First-principles data

With r2SCAN+U, we obtain for CeO6Ti2 in C2/m, monoclinic a heat of formation of -3.5 eV/atom. Experiment gives it a formation enthalpy of -2949 kJ/mol (298 K, oxide melt drop solution calorimetry).
With DFT (r2SCAN), we obtain for LiS6TaTe2W3 in P63/mmc, hexagonal a computed minimum direct energy gap of 1.16 eV.